Simulation summary

cubic V$_{4}$Co$_{7}$Ge$_{6}$ [No. 229] | PBE | unit-cell parameter a 7.573 Å
tetragonal WIrAl$_{3}$ [No. 107] | r2SCAN | formation energy -0.4 eV per atom
TiMoS4 [P-6m2], on the lattice of ZrMoS4 | revTPSS (remark: doubtful) | density of states within about 0.2 eV of the Fermi energy 0.233 states/eV per atom
trigonal ThHf$_{2}$O$_{6}$ [No. 162] | r2SCAN | highest Gamma-point phonon wavenumber of the calculated cell 706.9 1/cm
rhombohedral ordered Mg$_{0.2}$Cd$_{0.4}$Zn$_{0.4}$S [No. 160], 4 GPa | rVV10+U | calculated energy gap 1.6 eV
monoclinic ordered Sn$_{0.75}$Si$_{0.25}$O$_{2}$ [No. 10] | PBEsol | calculated E$_{g}$ (direct) 1.457 eV
monoclinic Ag$_{3}$In$_{3}$Sn$_{2}$ [No. 6] | MACE-MPA-0 (machine-learned potential) | lowest optical-branch frequency at the BZ center (negative for an imaginary mode) 34.49 1/cm
rhombohedral ordered In$_{0.4}$Al$_{0.6}$P$_{0.8}$As$_{0.2}$ [No. 160] | PBEsol | bulk modulus K 75 GPa
hexagonal TaNb$_{5}$N$_{6}$ [No. 189] | PBEsol | density of states within about 0.4 eV of the Fermi energy 0.202 states/eV per atom
tetragonal KCoF$_{3}$ [No. 123], +0.8% axial strain in the [110] direction | MACE-MPA-0 (machine-learned potential) | cell volume per atom 14 A^3/atom [experiment: unstrained KCoF3 (Pm-3m): volume 13.49 Å³/atom (diffraction)]
PbMg5S3Se3 [Cm], at 8 GPa | GW (G0W0 from PBE) | calculated energy gap 2.7 eV
rhombohedral ordered Al$_{0.5}$In$_{0.5}$P$_{0.5}$As$_{0.5}$ [No. 160], +0.8% (11$\bar{2}$0) biaxial strain | GFN1-xTB (tight binding) | cell volume per atom 24 A^3/atom
zinc blende AgI | r2SCAN | calculated energy gap 1.8 eV [experiment: band gap 2.8 eV (zincblende)]
tetragonal ordered In$_{0.8}$Ga$_{0.2}$As$_{0.4}$P$_{0.6}$ [No. 119] | SevenNet-0 (machine-learned potential) | formation energy -0.2 eV per atom
ordered Mo$_{0.25}$W$_{0.75}$Se$_{1.5}$Te$_{0.5}$, two-dimensional crystal | PBEsol | unit-cell parameter a 6.653 Å | cell parameter along the b axis 11.50 Å | average nearest-neighbor distance 2.552 Å | thickness t measured between outermost atomic centres 3.556 Å
MgP$_{2}$SnS$_{6}$, two-dimensional crystal, -0.8% in-plane biaxial strain | PBEsol | calculated energy gap 1.8 eV
trigonal S [No. 154] | HSE06 | calculated energy gap 2.8 eV [experiment: S (Fddd): band gap 2.65 eV (direct)]
Rb4K2Fe2O5 [C2/m] | PBE+U | formation energy -1.5 eV per atom
hexagonal LaFe$_{3}$Si$_{2}$ [No. 191], AFM, alternating (0001) planes | r2SCAN | density of states within about 0.4 eV of the Fermi energy 0.655 states/eV per atom | largest single-site spin moment (m$_{max}$) 2.290 μB
monoclinic SiC [No. 8] | GFN1-xTB (tight binding) (remark: doubtful: it relaxed to a cell whose proportions differ from the given one's by over 8%) | density of states within about 0.2 eV of the Fermi energy 0.328 states/eV per atom
cubic Pb$_{2}$ZrNbO$_{6}$ [No. 225], +2.4% (001) biaxial strain | PET-MAD-S 1.6 (machine-learned potential) | elastic strain energy 17.12 meV per atom | average in-plane stress (tensile positive) 7.837 GPa
cubic CsBiO$_{3}$ [No. 221], same cell size and shape as RbBiO$_{3}$ | LDA (remark: doubtful) | density of states within about 0.2 eV of the Fermi energy 0.523 states/eV per atom
In3GaTe2Se2 [F222], +1.5% biaxial strain in the (100) plane | PBE (remark: doubtful: the gap is so narrow that the bands may be crossed or inverted) | calculated E$_{g}$ (direct) 0.126 eV
FeNiP2I2 [Pm], at 6 GPa | r2SCAN (remark: doubtful: two programs disagree under PBEsol) | unit-cell parameter a 5.288 Å | ⟨d⟩ from the I site to its 4 NNs 2.734 Å